Computed values

Ti5In2Sb (I4/mmm) by r2SCAN meta-GGA => modulus of elasticity in shear 67 GPa, E 168 GPa
Zn2SiS4 (I-42m, tetragonal) by HSE06 hybrid DFT => theoretical lowest direct bandgap 4.28 eV, ρ_calc 3.23 g/cm3, E_hull (compound itself excluded from the hull) 18 meV/atom
ZnBa (Pm-3m, cubic) by r2SCAN with the coupling to phonons => γ (r2SCAN) 5.28 mJ/(mol K²)
Sb4Te2S (R-3m, rhombohedral) by Meep, on r2SCAN+D4 => extinction ratio of the wire grid at 248 nm 18.3 dB, wire-grid polarizer transmittance at 248 nm 48 %
Ruddlesden-Popper Sr3Mo2O7 (I4/mmm) by r2SCAN meta-GGA => formation enthalpy -2.70 eV per atom
ZnNi4Ti3 (R-3m, rhombohedral), (01-15) surface by r2SCAN meta-GGA => work function φ 3.76 eV
SnCo3O6 (P2/m, monoclinic) by r2SCAN meta-GGA => atomic volume 10.2 Å3/atom
CuMg2CoN2 (Pmmm) by r2SCAN meta-GGA => ρ_calc 4.48 g/cm3, E_hull (compound itself excluded from the hull) 188 meV/atom, cohesive energy 3.93 eV per atom, DOS at the Fermi level 0.06 per eV per atom
Zn5Rh8B4 (Cmmm, orthorhombic) by r2SCAN meta-GGA => atomic volume 11.9 Å3/atom
D019 InTi3 by r2SCAN, from the Fermi surface => average plasma frequency ωp 2.25 eV
La2OSe2 (P21/c, monoclinic), (100) surface by r2SCAN+rVV10 => specific surface energy 0.81 J/m²
Sn4Rh4Ca3 (I-43m, cubic) by r2SCAN meta-GGA => formation enthalpy -0.69 eV per atom
Lu2EuO4 (Pnma, orthorhombic) by r2SCAN meta-GGA => theoretical bandgap 0.33 eV
Pd2YB2C (I4/mmm, tetragonal) by r2SCAN, from the Fermi surface => average plasma frequency ωp 4.96 eV
ScAlCO (R-3m), temperature: 900, bands: hse06, carriers: electrons, doping: 19 by r2SCAN's bands fitted to HSE06's (with spin-orbit coupling) => bandgap of the input band structure (HSE06 with SOC) 1.19 eV
Sr3As4 (Fdd2, orthorhombic) by HSE06 hybrid DFT => theoretical lowest direct bandgap 1.42 eV, theoretical band gap with SOC 1.15 eV
popovite (Cu5O10As2) by r2SCAN+U => modulus of elasticity in shear 45 GPa, E 115 GPa
IrAl6O12 (R-3, rhombohedral) by Boltzmann equation in r2SCAN (remark: without scattering by spins) => lattice thermal conductivity anisotropy ratio κ_max/κ_min at 300 K (BTE, r2SCAN) 1.11, lowest principal lattice thermal conductivity at 300 K from the phonon Boltzmann equation with r2SCAN force constants 8.90 W m-1 K-1, average lattice thermal conductivity at 300 K (r2SCAN) 9.23 W m-1 K-1
ZnNi3Mg2 (P63/mmc, hexagonal), (0001) surface, non-spin-polarized by r2SCAN meta-GGA => work function φ 3.61 eV
Ba2Ta2O7 (Cmcm) by HSE06 hybrid DFT => theoretical lowest direct bandgap 4.50 eV, ρ_calc 7.61 g/cm3, E_hull (compound itself excluded from the hull) 5 meV/atom
CuSbS2 (Pnma, orthorhombic) by HSE06+D3 => net magnetic moment μ 0.00 μB/atom
AgErBaS3 (C2/m, monoclinic) by r2SCANh => atomic volume 24.4 Å3/atom [experiment: volume 24.02 Å³/atom (diffraction)]
CaSbO2Cl (Cmcm) by G0W0@r2SCAN, with spin-orbit coupling where it matters, averaged at 300 K, over all directions => direction-averaged hole mass from G0W0 1.987 m_0
Bi2Mg3O (Cmcm, orthorhombic) by r2SCAN+rVV10 => energy width ΔE of the transparent range above the lowest plasmon resonance 0.00 eV, hyperbolic bandwidth 1.90 eV, C* 24, CIE L* 78, a* (CIE 1976 L*a*b*) -1, CIELAB yellow-blue coordinate b* 24